With DFT-PBE, we obtain for Mo6CoSe8 in R-3 a mean atomic volume of 20 Å^3/atom.

Calculations on AlGa3N3P in P3m1 with DFT-PBE yield a mean atomic volume of 14 Å^3/atom.

Calculations on AlTi in P-6m2 (under biaxial strain of +1.6% in the (11-20) plane) with DFT-PBEsol yield a mean atomic volume of 17 Å^3/atom.

With DFT-r2SCAN, we obtain for Al2GaS6Sc in R3 a mean atomic volume of 18 Å^3/atom.

With DFT-PBE, we obtain for vacancy-ordered double perovskite Cs2I6Pd (+2% strain applied along the [110] axis) a mean atomic volume of 46 Å^3/atom.

Calculations on MgPb in Pmma with MACE-MPA-0 (machine-learned potential) (remark: doubtful) yield a mean atomic volume of 26 Å^3/atom.

Calculations on NiSi2Zr in Pmn21 (-3% strain applied along the [001] axis) with PET-OMat-S (machine-learned potential) yield a mean atomic volume of 14 Å^3/atom.

Calculations on CoNaO6Ti2 in P4mm with PBE+U yield a mean atomic volume of 14 Å^3/atom.

Calculations on Pt4SiGe3 in Pm (+3% biaxial strain in the (100) plane) with DFT-PBEsol yield a mean atomic volume of 16 Å^3/atom.

Calculations on AuInSe2 in I4/mcm with DFT-r2SCAN yield a mean atomic volume of 23 Å^3/atom.

Calculations on O2Si in P6222 with MACE-MPA-0 (machine-learned potential) yield a mean atomic volume of 14 Å^3/atom. Experiment gives O2Si (P6222) a volume of 13.23 Å³/atom (diffraction).

Calculations on ordered Ga0.5Al0.5Ru in Fm-3m with DFT (LDA) yield a mean atomic volume of 13 Å^3/atom.

Calculations on MgCdTe2 in P4/mmm (-1% uniaxial strain along [001]) with PET-OMAD-S (machine-learned potential) yield a mean atomic volume of 26 Å^3/atom.

With PET-OMat-S+D3(BJ) (machine-learned potential), we obtain for BiS2Sb in P3m1 (under biaxial strain of +1.2% in the (0001) plane) a mean atomic volume of 26 Å^3/atom.

With rigid-ion Morse (force field), we obtain for ordered Ge0.5Si0.5O2 in P21/c (+1% strain applied along the [100] axis) a mean atomic volume of 9 Å^3/atom.

Calculations on ordered SnS0.5Se0.5 in R-3m (under biaxial strain of -1% in the (10-10) plane) with DFT (LDA) yield a mean atomic volume of 24 Å^3/atom.